With TASK, we obtain for a substitutional phosphorus impurity at the sulfur site in Hf2SSe3 [P2/m] (sublattice concentration 1/4) a calculated widest gap near the Fermi level of 1.136 eV and a calculated gap between filled and empty levels of 0.000 eV. Measurements on undoped Hf2SSe3 (alloy, P-3m1) find a band gap of 1.35 eV (300 K, optical absorption edge). Calculations on Cu substituting for Be in SrBeF4 [P21/c] (1 in 8) with HSEsol yield a calculated widest gap near the Fermi level of 4.662 eV, a calculated gap between filled and empty levels of 4.662 eV, a net spin moment of the cell of 1 μB and a largest spin moment on one atom of 0.818 μB.